First-principles data

Compound, Space group, System, expt., Method, Remark, Result
Br2CsRb, "P4/mmm, No. 123", -, -, PBEsol, -, ΔHf -1.86 eV per atom
GeLi2PbS4, "I-42m, No. 121", "+2.4% uniaxial strain along [001], other dimensions held", -, PET-OMAD-S (machine-learned potential), -, ΔE vs. the undeformed cell 1.666 meV/atom; tension-positive uniaxial stress 1.066 GPa
MgN2Zr, "R-3m, No. 166", -2% biaxial strain in the (0001) plane, -, HSE06, -, computed minimum direct band gap 2.967 eV
Ba2Bi2O2TeS2, C2/m, -, -, HSE12s, -, elastic-constant Debye temperature TD 191.5 K
AuNiTe, "P4/nmm, No. 129", -, -, HSE06, -, computed VBM–CBM gap 0.00 eV
ClIRb, "P-1, No. 2", -, -, rev-vdW-DF2, -, computed VBM–CBM gap 1.77 eV
AlAs4Ga5P2, "R3, No. 146", +3.6% uniaxial strain along [1-100], -, GFN1-xTB (tight binding), -, average volume per atom 23.5 Å³/atom
HfVSe2Te2, P-6m2, on the lattice of HfMoSe2Te2, -, rVV10+SOC, -, electronic DOS in a window of about ±0.2 eV centered on the Fermi energy 0.613 states/eV per atom; highest spin moment of any atom 1.177 Bohr magnetons; maximum absolute site-resolved orbital moment m_orb 0.009 Bohr magnetons
Heusler Co2GeTi, -, +2% biaxial strain in the (110) plane, "unstrained Co2GeTi (L2_1 Heusler, Fm-3m): saturation moment per atom 0.485 μB (5 K, SQUID magnetometry)", LDA, -, net magnetization 0.36 μB per atom
CdHgMgSe3, "Cm, No. 8", -, -, PET-MAD-S 1.6+D3(BJ) (machine-learned potential), -, bulk modulus B 49 GPa
Hg2SiS4, I-42m, -, -, RPA@r²SCAN, -, ΔHf -0.52 eV per atom
L12 NbRu3, "Pm-3m, No. 221", -0.8% biaxial strain in the (111) plane, -, PET-OMat-S (machine-learned potential), without LO-TO splitting, highest optical phonon frequency at Γ 205 cm-1
A-type Lu2O3, "P-3m1, No. 164", -, Lu2O3 (I213): volume 13.94 Å³/atom (diffraction), PBEsol, -, average volume per atom 12.5 Å³/atom
IrNiCu, I4mm, -, -, HISS, -, electronic DOS in a window of about ±0.2 eV centered on the Fermi energy 0.631 states/eV per atom; mean Fermi velocity ⟨vF⟩ 4.226 10⁵ m/s
chalcopyrite AgGaTe2, -, "+3% biaxial strain in the (110) plane, other dimensions held", -, HSE06, without LO-TO splitting, highest optical phonon frequency at Γ 191 cm-1
AlZrSiN, P63mc, on the lattice of AlTiSiN, -, MS2, "doubtful: the average over energy may be far from the value at the Fermi level itself, and can even change the other way", electronic DOS in a window of about ±0.2 eV centered on the Fermi energy 0.519 states/eV per atom